1. monoclinic Hf$_3$SiO$_8$ in P2/m, at 3 GPa: PET-MAD-S 1.6+D3(BJ) (machine-learned potential) mean atomic volume 11.1 A^3/atom
2. zinc-blende InP in F-43m, +2% biaxial strain in the (001) plane: PBE frequency of the lowest Γ-point optical mode (negative values denote imaginary frequencies) 273.5 1/cm
3. ZnSn3O4 in P4mm, at 6 GPa: optB88-vdW calculated energy band gap 0.24 eV
4. La2SbF2Cl in P4mm: PBE formation enthalpy -2.68 eV/atom
5. trigonal ordered ZnS$_{0.5}$Se$_{0.5}$ in P3m1: PBE+D3 mean atomic volume 21.2 A^3/atom
6. orthorhombic MoAsI in Pnma, +1% biaxial strain in the (001) plane, other dimensions held: optB88-vdW DOS within ~0.4 eV of E$_F$ 0.615 states/eV per atom
7. trigonal HfSSe in P3m1, +1.5% biaxial strain in the (0001) plane: GW (G₀W₀@LDA) calculated energy band gap 1.36 eV
8. rhombohedral ordered GaP$_{0.6}$As$_{0.4}$ in R3m: PBE length of lattice vector a 3.960 Å, lattice constant c 48.52 Å, mass density 4.472 g/cm3, average distance from each atom to its closest neighbor 2.403 Å, shortest bond length from P to its first coordination sphere 2.384 Å, d$_{max}$ from P to its first coordination shell 2.412 Å
9. orthorhombic Ti$_2$S$_3$O in Amm2, +1.6% uniaxial strain along [010], other dimensions held: PBEsol Fermi-level density of states 0.073 states/eV per atom, E(ε) − E(0) 2.772 meV atom⁻¹, σ$_{uniaxial}$ (tensile > 0) 3.556 GPa
10. ordered Hf$_{0.5}$Zr$_{0.5}$SnS$_4$, 2D sheet, on the lattice of HfZrSn2Se8: LDA EA 6.55 eV
11. hexagonal AuCo$_4$In$_3$ in P-6m2: PBEsol DOS within ~0.2 eV of E$_F$ 1.083 states/eV per atom, spin polarization P close to the Fermi level -64.95 %, highest spin magnetic moment among all atomic sites 1.897 μ_B
12. trigonal SnSSe in P3m1, +2.4% biaxial strain in the (0001) plane, other dimensions held: r2SCAN+D3(BJ) average distance from each atom to its closest neighbor 2.660 Å, shortest bond length from Sn to its first coordination sphere 2.620 Å, d$_{max}$ from Sn to its first coordination shell 2.716 Å
13. tetragonal Pb$_2$FeNbO$_6$ in P4/mmm, -1.2% biaxial strain in the (001) plane: CHGNet 0.3.0 (machine-learned potential) (remark: not the ground state) E(ε) − E(0) 3.632 meV atom⁻¹, average of the two in-plane principal stresses (tension taken as positive) -3.770 GPa
14. EuCu4P12 in Im-3: PBE+U mean atomic volume 16.2 A^3/atom
15. PdSi in Fm-3m: PBE mean atomic volume 16.2 A^3/atom [experiment: PdSi (Pnma): volume = 14.65 Å³/atom (diffraction)]
16. trigonal MoSi$_3$C$_4$ in P3m1: GFN1-xTB (tight binding) (remark: without LO-TO splitting) highest Γ-point phonon frequency 750 1/cm